Calculated properties

Nb8Al2C3N3 (P-3m1) was studied in DFT (PBEsol), where its mean atomic volume equals 12.6 Å³/atom. Within MACE-MPA-0 (machine-learned potential), ZrP2 (Pnma) (-0.5% uniaxial strain along [010]) is found to have a mean atomic volume of 16.2 Å³/atom. As measured, unstrained ZrP2 (Pnma) has a volume of 16.69 Å³/atom (diffraction). CuAu-ordered Ga2PAs (-0.8% biaxial strain in the (001) plane) was studied in DFT (PBE), where its mean atomic volume equals 22.0 Å³/atom. Mn3PtN (R-3m) (+1% biaxial strain in the (10-10) plane) was studied in DFT (PBEsol), where its mean atomic volume equals 11.1 Å³/atom. In the lab, unstrained Mn3PtN (Pm-3m) shows a volume of 12.53 Å³/atom (diffraction). Within PET-OMat-S (machine-learned potential), W2TiVO8 (Immm) (remark: not the ground state; doubtful: it relaxed to a cell whose proportions differ from the given one's by over 8%) is found to have a mean atomic volume of 11.5 Å³/atom. CdHgZn2S4 (P3m1) (-2% biaxial strain in the (0001) plane) was studied in Stillinger-Weber (force field), where its mean atomic volume equals 21.7 Å³/atom. HfZrGe2O8 (I-4) was studied in MACE-MPA-0+D3(BJ) (machine-learned potential), where its mean atomic volume equals 10.5 Å³/atom. Within DFT (PBEsol), W3Pt2Al4 (C222) is found to have a mean atomic volume of 15.1 Å³/atom.